DFT results

* ordered Bi2S1.5Te1.5 in C2/m, no. 12: PBE+D3(BJ) mean interlayer distance 10.12 Å
* Ga6P5As in R3, no. 146, Al replacing Ga (site 3 of 4), 1/12 substitution: HSE06@PBE computed largest eigenvalue gap in the neighborhood of the Fermi level 1.964 eV, computed occupied-unoccupied gap 1.964 eV
* NiAs-type vanadium phosphide(10-10) slab, 8.0 Å thin film: rVV10 electronic density of states near the Fermi level (within about 0.2 eV) 0.931 states/eV per atom
* MnFeTe2(10-10) slab in P-3m1, no. 164, 10.6 Å thin film: DFT-PBEsol largest local magnetic moment (spin contribution) 3.506 μ_B
* zinc-blende AlP in F-43m, (110) surface, 11.7 Å film: PBE0@PBE valence band maximum below the vacuum level 6.55 eV
* HfTeS, two-dimensional (2D) nanosheet: DFT-HSE06 (remark: doubtful: the step to a band edge, which was taken from another method's bands, may not hold here) workfunction 4.92 eV
* TiNbGa2(110) slab in Pmmm, no. 47, 11.4 Å thin film: DFT (LDA) surface energy 1.88 J m⁻²
* Ba2SrHf3O9 in P2/m, neutral O vacancy (site 3 of 4), 30-atom cell: DFT-PBEsol mean radial shift ⟨Δr⟩ of the defect's first neighbours (negative if inward) -0.022 Å, greatest distance moved by any host atom 0.255 Å
* ScAlN2 in P4/mmm: DFT-PBEsol mean atomic volume 9.9 Å³ per atom
* ordered TlInI0.75Cl0.25Br in I4mm, no. 107: MACE-MPA-0 (machine-learned potential) E_f -0.80 eV/atom
* rock salt scandium monosulfide(110) slab, 14.6 Å thin film: DFT-PBEsol mean distance to the closest neighbouring atom 2.538 Å, height difference between the highest and lowest nuclei in the film 12.97 Å, shortest interatomic distance 2.433 Å
* Ti2WSi3Ge3 in C2, no. 5: DFT-r2SCAN E_f -0.32 eV/atom
* Ta2AgCu3 in P3m1, no. 156, neutral Ag-on-Ta antisite (next to 6 Cu and 6 Ta), 24-atom simulation cell, with respect to the elemental phases: DFT-r2SCAN formation energy 0.64 eV
* HgAs2O6(11-20) slab in P-31m, no. 162, 7.4 Å thin film: DFT-PBE EA 5.05 eV
* Zn2SeTe in P3m1, (11-20) surface, 4.1 Å film: WC computed band gap 2.81 eV [lab value: bulk ZnSe0.5Te0.5 (alloy, F-43m): band gap 2.3 eV]
* MgZnHF3 in Cmcm, no. 63: DFT-PBEsol effective mass of electrons 0.92 m0
* ordered Ga0.5Al0.5P in Pmn21, no. 31: DFT-PBEsol E_f -0.49 eV/atom
* ordered InTe0.5Se0.5 in R3m, no. 160, two-dimensional (2D) nanosheet, 1 layer thick: PBE+D4 computed Eg^dir 1.179 eV
* rhombohedral tungsten disulphide: HSE06@PBE computed band gap 1.53 eV [lab value: optical gap 2.07 eV (3R)]
* RbAu in Pm-3m, (110) surface, 17.8 Å film: RPBE EA 2.52 eV
* In2AlGaO6 in Pm: DFT-PBE transverse elastic wave velocity in the polycrystal 3.589 km/s, ΘD (elastic) 527.7 K
* O'3-NaNiO2 in C2/m: DFT-r2SCAN mean atomic volume 9.7 Å³ per atom [lab value: volume 9.98 Å³/atom (diffraction)]
* Zr3CN2(001) slab in I4/mmm, no. 139, 13.8 Å thin film: DFT-PBEsol workfunction 2.54 eV
* ordered W0.75Mo0.25(010) slab in Cmmm, no. 65, 6.7 Å thin film: DFT-r2SCAN workfunction 4.85 eV